Computed values

Formula; Symmetry; Method; Remark; Result; experimental value
Li2MoO4; R-3; r2SCAN0; -; calculated band gap 7.2 eV; -
srebrodolskite (dicalcium ferrite); -; BEEF-vdW; in its own antiferromagnetic order; magnetic moment 0.0 μB/atom; -
MoAg2I4O14; No. 15; rVV10; -; volume 15 Å³/atom; volume = 14.80 Å³/atom (293 K, diffraction)
C15 Fe2Lu; No. 227; revPBE; -; volume 16 Å³/atom; -
indium(III) antimonide (InSb); -; PBE+D3; -; bulk modulus 42 GPa; bulk modulus = 47 GPa (zincblende)
spinel Sc2ZnS4; -; r2SCAN+rVV10; -; formation energy -1.9 eV/atom; -
Cd6Yb; No. 197; HSE06; -; formation energy -0.2 eV/atom; -
zinc-blende cuprous chloride; -; PBE0; -; electronic permittivity 3.63; electronic permittivity = 3.7
scheelite zirconium germanate; -; PBE0; -; "lattice constant a 4.862 Å; lattice constant c 10.554 Å"; a = 4.871, c = 10.57 Å (scheelite)
zirconium triselenide (ZrSe3); No. 11; vdW-DF2; -; formation energy -1.0 eV/atom; -
ytterbium (Yb); No. 225; B3LYP; -; lattice constant a 5.515 Å; a = 5.46 Å (fcc, 298 K)
Mn7SiO12; No. 142; vdW-DF2; -; calculated least direct gap 0.19 eV; -
potassium sulphate (K2SO4); No. 62; vdW-DF2; without LO-TO splitting; highest zone-center phonon 1055 cm-1; highest zone-centre phonon = 1146 cm⁻¹ (powder, Raman)
titanium aluminum carbide 312 (Ti3AlC2); No. 194; BLYP; -; bulk modulus 143 GPa; bulk modulus = 156 GPa (MAX phase)
cubic Laves phase Al2Gd; -; vdW-DF3-opt2; -; lattice constant a 7.869 Å; a = 7.906 Å (Cu2Mg type)
gahnite (zinc aluminate); -; revPBE; -; "elastic constant C33 261 GPa; elastic constant C44 133 GPa; elastic constant C66 133 GPa"; C44 = 139 GPa (spinel, single crystal, 298 K, Brillouin scattering)
δ-dinickel silicide; -; HSE06; -; "elastic constant C33 369 GPa; elastic constant C44 64.3 GPa; elastic constant C66 98.4 GPa"; -
β-ruthenium tetraphosphide; -; HSE06+D3; -; volume 15 Å³/atom; volume = 15.44 Å³/atom (diffraction)
cubic perovskite rubidium calcium fluoride; -; HSE06; -; "elastic constant C33 108 GPa; elastic constant C44 20.9 GPa; elastic constant C66 20.9 GPa"; -
trigonal LN; -; PBE; -; volume 11 Å³/atom; volume = 10.62 Å³/atom (293 K, diffraction)
LaCoGe3; I4mm; LAK; -; spin moment of Co 0.00 μB; -
zirconium tin carbide MAX phase; -; PBE+D3; -; volume 18 Å³/atom; -
rutile chromium dioxide; No. 136; r2SCAN; -; magnetic moment 0.7 μB/atom; saturation moment per atom = 0.69 μB (low-temperature saturation value)
lanthanum oxysulfate (La2O2(SO4)); No. 15; r2SCAN+D3; -; "longitudinal speed of sound 5.60 km/s; transverse speed of sound 2.80 km/s; Debye temperature 390 K"; Debye temperature = 360 K (powder, calorimetric, common value for Y, La and Eu compounds, +/-50 K, heat-pulse calorimetry)
delta-erbium sesquisulfide; No. 11; PBEsol; -; "lattice constant a 9.989 Å; lattice constant b 3.930 Å; lattice constant c 17.263 Å; cell angle β 98.68 degrees"; -
argyrodite-type Ag7AsS6; -; r2SCAN-L; -; volume 21 Å³/atom; volume = 20.52 Å³/atom (diffraction)
marcasite-type iron diselenide; No. 58; HSEsol; -; calculated least direct gap 2.46 eV; -
D022 TiAl3; I4/mmm; HSEsol; -; formation energy -0.4 eV/atom; formation enthalpy = -34 kcal/mol
zinc-blende mercuric telluride; -; HSE06+D3; -; TO phonon at Γ 117 cm⁻¹; zone-centre TO phonon = 14.63 meV (zinc blende, 290 K, neutron scattering)
PtAs2; Pa-3; r2SCAN0; -; "elastic constant C33 380 GPa; elastic constant C44 95.2 GPa; elastic constant C66 95.2 GPa"; -
hexagonal diiron phosphide; -; rev-vdW-DF2; -; "elastic constant C33 299 GPa; elastic constant C44 106 GPa; elastic constant C66 95.2 GPa"; -
B20 GaPd; -; r2SCAN; -; formation energy -0.7 eV/atom; formation enthalpy = -143.2 kJ/mol, or -0.7421 eV/atom (powder, direct synthesis calorimetry)